Calculated properties

According to r²SCAN, ZrTi2 (space group Cmcm) has a mean atomic volume of 19.3 Å3/atom.

Experimentally, PrNb3O9 (P21/c) has a volume of 12.84 Å³/atom (293 K, diffraction). According to r²SCAN, PrNb₃O₉ (space group P2₁/c) has a mean atomic volume of 13.0 Å3/atom.

At the r2SCAN+rVV10 level, NaNpI₆ (space group R3̄) shows a mean atomic volume of 41.0 Å3/atom.

At the r²SCAN level, Ti4NiZn5 (space group P4/mmm) shows a mean atomic volume of 14.6 Å3/atom.

According to r2SCAN+rVV10, Li3VS4 (space group P-43m) has a mean atomic volume of 25.3 Å3/atom.

At the r²SCAN level, Na3Mg2OsO6 (space group C2/m) shows a mean atomic volume of 10.7 Å3/atom.

According to r²SCAN, TiNbAl (space group Pnma) has a mean atomic volume of 16.9 Å3/atom.

At the r²SCAN level, Na₃Ce₂InS₆ (space group C2/m) shows a mean atomic volume of 23.7 Å3/atom.

Measurements on Bi2CdO6 (P321) find a volume of 13.93 Å³/atom (diffraction). At the r²SCAN level, Bi₂CdO₆ (space group P321) shows a mean atomic volume of 13.9 Å3/atom.

According to r²SCAN, Rb₄ZnSi₂O₇ (space group P1̄) has a mean atomic volume of 18.6 Å3/atom.

According to r²SCAN, Ca₂Zn₃Al₆ (space group P6̄2m) has a mean atomic volume of 19.6 Å3/atom.

At the r2SCAN+U+rVV10 level, CsTlFe₂Cl₆ (space group C2/c) shows a mean atomic volume of 30.0 Å3/atom.

According to r²SCAN, Ag3PdF6 (space group Fmmm) has a mean atomic volume of 15.3 Å3/atom.

According to r²SCAN, Li₂SrGeO₂S₂ (space group C2) has a mean atomic volume of 17.5 Å3/atom.

According to r2SCAN+rVV10, NaAgSnI₄ (space group Imma) has a mean atomic volume of 37.4 Å3/atom.

In the lab, CaH2 (Pnma) shows a volume of 12.23 Å³/atom (293 K, diffraction). According to r²SCAN, Ni2In-type CaH₂ has a mean atomic volume of 11.1 Å3/atom.